First-principles data

[DFT (PBEsol)] B2 RuTi (Pm-3m) (remark: without LO-TO splitting): ω_max(Γ) = 231 1/cm
[PBE+D4] CdCl2 (R-3m), +2.4% uniaxial strain along [11-20] (remark: without LO-TO splitting): ω_max(Γ) = 219 1/cm
[SevenNet-0 (machine-learned potential)] HfZrN2 (P4/nmm) (remark: without LO-TO splitting): ω_max(Γ) = 457 1/cm
[PET-MAD-S 1.6 (machine-learned potential)] γ-TiAl (P4/mmm) (remark: without LO-TO splitting): ω_max(Γ) = 334 1/cm
[DFT (LDA)] Ga2AlP2As (I-4m2) (remark: without LO-TO splitting): ω_max(Γ) = 436 1/cm
[DFT (PBEsol)] hexagonal InGaO3 (P63/mmc), +0.8% uniaxial strain along [0001] (remark: without LO-TO splitting): ω_max(Γ) = 638 1/cm
[DFT (PBEsol)] rutile GeO2 (P42/mnm) (remark: without LO-TO splitting): ω_max(Γ) = 817 1/cm; vs experiment: highest zone-centre phonon 873 cm⁻¹ (rutile-type, 300 K, micro-Raman spectroscopy)
[DFT (PBEsol)] Cs3Sb (P63/mmc) (remark: without LO-TO splitting): ω_max(Γ) = 80 1/cm
[PET-OMAD-S (machine-learned potential)] NbRuSi (F-43m) (remark: without LO-TO splitting): ω_max(Γ) = 256 1/cm
[MEAM (force field)] CaF2-type PtAl2, +3% biaxial strain in the (110) plane (remark: without LO-TO splitting): ω_max(Γ) = 504 1/cm
[DFT (PBEsol)] NbZr2CN2 (P3m1) (remark: without LO-TO splitting): ω_max(Γ) = 614 1/cm
[DFT (PBEsol)] NaCl-type TlBr (remark: without LO-TO splitting): ω_max(Γ) = 60 1/cm; vs experiment: TlBr (Pm-3m): zone-centre TO phonon 43 cm⁻¹ (infrared reflectivity oscillator fit)
[PET-OMAD-S (machine-learned potential)] antifluorite Li2Te (remark: without LO-TO splitting): ω_max(Γ) = 300 1/cm
[MACE-MPA-0 (machine-learned potential)] NaZnN (F-43m) (remark: without LO-TO splitting): ω_max(Γ) = 368 1/cm
[PET-OMAD-S (machine-learned potential)] TiAgIr2 (P4/mmm), on the lattice of TiAgAl2 (remark: without LO-TO splitting): ω_max(Γ) = 187 1/cm
[PET-MAD-S 1.6 (machine-learned potential)] TaMo2CN2 (P-6m2) (remark: without LO-TO splitting): ω_max(Γ) = 631 1/cm
[MACE-MPA-0 (machine-learned potential)] TiAlN2 (P-4m2) (remark: without LO-TO splitting): ω_max(Γ) = 598 1/cm
[DFT (PBEsol)] RbO3I (R3m) (remark: without LO-TO splitting): ω_max(Γ) = 703 1/cm
[DFT (PBEsol)] ε-FeSi, at 1.5 GPa (remark: without LO-TO splitting): ω_max(Γ) = 486 1/cm; vs experiment: FeSi (cubic B20, P213) at ambient pressure: highest zone-centre phonon 436 cm⁻¹ (Raman scattering)
[PET-OMAD-S (machine-learned potential)] NaCl-type CaSe (remark: without LO-TO splitting): ω_max(Γ) = 179 1/cm; vs experiment: highest zone-centre phonon 168 cm⁻¹ (single crystal, infrared reflection)
[MACE-MPA-0 (machine-learned potential)] rock-salt LiI, +2% uniaxial strain along [001] (remark: without LO-TO splitting): ω_max(Γ) = 107 1/cm; vs experiment: LiI (Fm-3m): highest zone-centre phonon 144 cm⁻¹ (film, far-infrared transmission)
[DFT (PBEsol)] SbAuPdSn (P3m1) (remark: without LO-TO splitting): ω_max(Γ) = 187 1/cm
[PET-OMat-S (machine-learned potential)] NbGe3 (I4/mmm) (remark: without LO-TO splitting): ω_max(Γ) = 175 1/cm
[PET-OMAD-S (machine-learned potential)] BaFe2P2 (I4/mmm) (remark: without LO-TO splitting): ω_max(Γ) = 419 1/cm
[DFT (PBEsol)] Nb3W3Al2 (R32) (remark: without LO-TO splitting): ω_max(Γ) = 323 1/cm
[DFT (r2SCAN)] Nb2W2C3 (I4/mmm) (remark: without LO-TO splitting): ω_max(Γ) = 703 1/cm
[PET-OMAD-S (machine-learned potential)] 2H-Ag, started as hcp (remark: without LO-TO splitting): ω_max(Γ) = 171 1/cm
[DFT (PBEsol)] anatase TiO2, +1% biaxial strain in the (001) plane (remark: without LO-TO splitting): ω_max(Γ) = 597 1/cm; vs experiment: unstrained TiO2 (anatase, I41/amd): highest zone-centre phonon 639 cm⁻¹ (powder, Raman)
[DFT (PBEsol)] hexagonal close-packed Os (remark: without LO-TO splitting): ω_max(Γ) = 223 1/cm
[GFN1-xTB (tight binding)] hexagonal diamond Si (P63/mmc), +0.75% shear strain between [1-100] and [11-20] (remark: without LO-TO splitting): ω_max(Γ) = 440 1/cm; vs experiment: unstrained Si (4-layer polytype, P63/mmc): highest zone-centre phonon 516 cm⁻¹ (powder, Raman at room temperature)
[PET-OMAD-S (machine-learned potential)] delta-TiH2 (Fm-3m), at 6 GPa (remark: without LO-TO splitting): ω_max(Γ) = 1386 1/cm
[SevenNet-l3i5 (machine-learned potential)] rock-salt ZrN (Fm-3m) (remark: without LO-TO splitting): ω_max(Γ) = 452 1/cm